First-principles data

- Ti5WGe2Si2 (Cmmm): r2SCAN length of lattice vector a 3.564 angstrom, cell length b 4.350 angstrom, c 19.72 angstrom, ρ_calc 6.786 g/cm^3, mean distance to the closest neighbouring atom 2.627 angstrom, shortest nearest-neighbor distance 2.582 angstrom
- intermetallic CoFePd3Ni3 (P4mm): r2SCAN length of lattice vector a 3.734 angstrom, c 7.211 angstrom, ρ_calc 10.08 g/cm^3, mean distance to the closest neighbouring atom 2.517 angstrom, average nearest-neighbor distance around Co (CN = 12) 2.568 angstrom
- Y3Co (Pnma): r2SCAN length of lattice vector a 6.935 angstrom, cell length b 9.508 angstrom, c 6.314 angstrom, ρ_calc 5.195 g/cm^3, mean distance to the closest neighbouring atom 2.686 angstrom, shortest nearest-neighbor distance 2.622 angstrom; vs expt.: a = 7.024, b = 9.429, c = 6.358 Å (single crystal, 180 K, single-crystal neutron diffraction, on the paper's own axes)
- Hf2ZrC3 (P-1): r2SCAN length of lattice vector a 3.298 angstrom, cell length b 5.712 angstrom, c 8.725 angstrom
- Co2AgCu2 (R-3m): r2SCAN length of lattice vector a 2.604 angstrom, c 31.84 angstrom
- kesterite Cu2ZnGeS4, Ta atom occupying a Cu lattice site (site 1 of 2), substituted fraction x = 1/10: r2SCAN length of lattice vector a 5.343 angstrom, c 10.73 angstrom, avg. dopant–NN distance (4 neighbors) 2.332 angstrom, change in cell volume per atom 3.378 %
- lithium oxide LiO8 (P-1), Mg atom occupying a Li lattice site, substituted fraction x = 1/4: rVV10 (remark: doubtful: a missing or small moment may come from starting with too little spin, or none) length of lattice vector a 4.127 angstrom, cell length b 4.971 angstrom, c 4.933 angstrom, avg. dopant–NN distance (6 neighbors) 2.090 angstrom, change in cell volume per atom -0.517 %
- intermetallic NbPt2 (Immm): r2SCAN length of lattice vector a 2.811 angstrom, cell length b 3.967 angstrom, c 8.516 angstrom; vs expt.: a = 2.801, b = 3.951, c = 8.459 Å (diffraction, on the paper's own axes)